We ran r2SCAN on Fe8Ge [I4/mmm] and found that its net magnetic moment μ is 2.36 μB/atom.
When YMgNi4 [F-43m] is calculated with r2SCAN, the crystal density is 6.90 g/cc, the energy relative to competing phases is -41 meV/atom, the cohesive energy is 4.41 eV/atom and the Fermi-level density of states is 0.60 per eV per atom.
We ran PBEsol on MgCoGa [Imma] (remark: the magnetic order is undecided) and found that its maximum local moment m_max is 0.94 μ_B, its saturation magnetization is 0.24 T, its abs(P(EF)) is 52 % and its FM stabilisation energy against the most favourable competing order is 2 meV per magnetic atom.
We ran r²SCAN+rVV10 on CeHfF7 [P21] (remark: the magnetic order is undecided) and found that its maximum local moment m_max is 0.94 μ_B, its saturation magnetization is 0.08 T and its FM stabilisation energy against the most favourable competing order is 0.0 meV per magnetic atom.
When CaMn2Ge2 [I4/mmm] is calculated with r2SCAN, the bulk modulus K is 67 GPa.
We ran PBEsol+DMFT at 600 K, paramagnetic on Ti3CN2 [P-3m1] (double counting: following, bands: pbesol, kelvin: 600) and found that its paramagnetic DMFT band gap is 0.0 eV, its ratio of the DMFT effective mass to the band mass is 1.16, its linear specific-heat coefficient γ (DMFT, per f.u.) is 6.2 mJ/(mol K²), its long-time local moment from DMFT is 0.10 μ_B and its instantaneous on-site magnetic moment m_inst (DMFT) is 1.46 μ_B.
When ScAsO3 [R3m] is calculated with AFQMC on cohesion (with the RPA's size correction), the E_coh (AFQMC) is 5.608 eV/atom and the proportion of the cohesion energy arising from correlation effects is 40 %.
We ran r2SCAN on the (20-1) surface of Ta3Al2Si4 [C2] and found that its workfunction is 4.27 eV.
We ran r2SCAN on BiCrTeO6 [P-31c] and found that its net magnetic moment μ is 0.00 μB/atom.
We ran r2SCAN on Ba3V2O7 [I4/mmm] and found that its rigidity modulus is 63 GPa and its Young's modulus is 163 GPa.
When PtCrO4 [I41md] is calculated with r2SCAN, the rigidity modulus is 97 GPa and the Young's modulus is 259 GPa.
When CsLiZnO2 [C2/c] is calculated with HSE06, the calculated electronic band gap is 4.35 eV.
We ran r²SCAN+U+rVV10 on rock salt nickelous oxide and found that its bulk modulus K is 219 GPa. Measurements on it find a bulk modulus of 170.4 GPa (rhombohedrally distorted rock salt, single crystal, single-crystal x-ray diffraction under pressure).
When spinel MnFe2O4 [Fd-3m] is calculated with r²SCAN+U, the crystal density is 4.93 g/cc and the energy relative to competing phases is -39 meV/atom. As measured, it has a density of 5 g/cm³ (spinel, 293 K).
We ran HSE06 on Li4B2O5 [C2/c] and found that its calculated electronic band gap is 6.82 eV.
We ran r2SCAN on LiSrP [P63/mmc] and found that its crystal density is 3.13 g/cc, its energy relative to competing phases is -69 meV/atom and its cohesive energy is 3.41 eV/atom.
We ran r2SCAN on Sr2NdSmMn4O12 [Cm] and found that its cell volume per atom is 11.2 Å³/atom.
We ran derived from r²SCAN and from AFQMC on cohesion (with the RPA's size correction) on Mg2Si2AsP3 [C2] and found that its AFQMC cohesive energy per unit volume is 0.175 eV/Å³.
When Na6Ag7 [R-3m] (compare: mixture) is calculated with PBEsol against the same mixture relaxed again, the PBEsol energy relative to the mixture of competing phases is 16 meV/atom.
We ran r2SCAN on the (101) surface of Ga2SiSe [I-42d] (remark: may be polar) and found that its surface energy σ is 0.85 J m⁻².
When Tl4SI2 [Pbam] is calculated with r²SCAN+rVV10, the rigidity modulus is 5 GPa and the Young's modulus is 12 GPa.
We ran r2SCAN on the (010) surface of Ca7Ge3N2 [Cmmm] and found that its surface energy σ is 0.79 J m⁻².
We ran r²SCAN+DMFT at 600 K with a fixed double counting, paramagnetic on eta-carbide Mo3Mn3C and found that its paramagnetic DMFT band gap is 0.0 eV, its largest instantaneous local magnetic moment along one axis from DMFT is 2.29 μ_B and its largest long-time local moment (z component, paramagnetic DMFT) is 0.91 μ_B.
We ran r²SCAN+U on the (101) surface of TlBa2Cr2F11 [I4/mmm] and found that its ionization potential (IP) is 5.93 eV.
We ran r2SCAN on V3Co20B6 [Fm-3m] and found that its rigidity modulus is 117 GPa and its Young's modulus is 301 GPa.
When Be2Ge2As3P [C2] is calculated with r2SCAN, the cell volume per atom is 19.2 Å³/atom.
When cubic boron monophosphide is calculated with r2SCAN, the formation energy per atom is -0.48 eV/atom. When it is measured, the formation enthalpy is -29 kcal/mol (cubic, 295 K, from violet phosphorus).
We ran r2SCAN on Hf20Si12B [P2/m] and found that its bulk modulus K is 151 GPa.
We ran r2SCAN on HfNiGa [P-62m] and found that its crystal density is 11.20 g/cc, its energy relative to competing phases is -64 meV/atom, its cohesive energy is 5.29 eV/atom and its Fermi-level density of states is 0.25 per eV per atom.
When the (110) surface of Sc2CuSi3 [Fmmm] is calculated with r2SCAN, the workfunction is 4.22 eV.
We ran r2SCAN on CaLa2Ag4Zn2Al5 [Immm] and found that its rigidity modulus is 42 GPa and its Young's modulus is 106 GPa.
When the (11-20) surface of SrCa2MgSi2O8 [P-3] is calculated with r2SCAN, the surface energy σ is 1.08 J m⁻².